According to r2SCAN+rVV10, 1T-TiSe2 has a V/N of 22 Å³/atom. Experimentally, it has a volume of 21.80 Å³/atom (diffraction).
At the GLLB-SC level, W2SSeTe2 [P3m1, No. 156] (at p = 1 GPa) shows a calculated minimum vertical band gap of 1.365 eV.